According to PET-OMat-S (machine-learned potential), AuCuIn2 (P-6m2) has a cell volume per atom of 20.0 Å³ per atom. At the WC level, TlInF6 (R-3) (on the lattice of TlGaF6) (remark: doubtful) shows a hole effective mass (harmonic mean over directions) of 1.881 m0. According to r²SCAN, monoclinic Sr$_{6}$LiMgIn$_{4}$ (C2/m) (ε = -1.5% along [100], all other strain components zero) has a theoretical bandgap energy of 0.00 eV. At the SG4 level, trigonal ScInSe$_{2}$ (P-3m1) (remark: without LO-TO splitting) shows a highest phonon wavenumber at q = 0 (without LO–TO splitting) of 279 1/cm. According to AM05, rhombohedral Nb$_{6}$Re$_{7}$ (R-3m) has a DOS within ~0.4 eV of E$_{F}$ of 0.960 states/eV per atom. At the r²SCAN level, HfRhIn5 (P4/mmm) (at 1 GPa) shows a R(589 nm) of 53.53 %, a n at 589 nm of 3.300, an extinction coefficient at 589 nm of 3.149, a n at 193 nm of 1.004 and an extinction coefficient at 193 nm of 2.460. At the r²SCAN level, MgZr4N5 (I4/m) shows a unit cell dimension a of 7.197 angstrom, a c of 4.539 angstrom, a crystallographic density D$_{x}$ of 6.488 g/cm^3 and a mean NN distance of 2.254 angstrom. According to LDA, InRu2P (Cmcm) has a DOS within ~0.2 eV of E$_{F}$ of 0.519 states/eV per atom. At the r²SCAN level, ZnHgS2 (P3m1) (at 2 GPa) shows a CBM effective mass of 0.11 m0. According to PBEsol, tetragonal VMo$_{5}$Ge$_{2}$ (P-4m2) has a cell volume per atom of 14.5 Å³ per atom. At the PBEsol level, Ba4SbTe2I (I4/mmm) shows a compression modulus of 28 GPa. According to PET-OMAD-S (machine-learned potential), triclinic AlGaV$_{2}$O$_{8}$ (P-1) has a compression modulus of 157 GPa. According to PBEsol, monoclinic BaSrCo$_{2}$Rh$_{4}$In$_{8}$ (P2/m) has a theoretical bandgap energy of 0.00 eV. According to r²SCAN+D3(BJ), triclinic HfTiNb$_{2}$Se$_{2}$Te$_{6}$ (P1) has a cell volume per atom of 26.6 Å³ per atom. According to WC, rhombohedral YCo$_{3}$ (R-3m) has a DOS within ~0.4 eV of E$_{F}$ of 1.324 states/eV per atom, a near-E$_{F}$ spin polarization of -55.75 % and a largest atomic spin magnetic moment of 1.487 Bohr magnetons. When YCo3 (R-3m) is measured, the ordered moment is 0.8 μB (single crystal, for Co, polarised neutron diffraction). According to SOGGA, BaIrGe (P4/nmm) (remark: doubtful: it relaxed to a cell whose proportions differ from the given one's by over 8%) has a cell volume per atom of 26.3 Å³ per atom.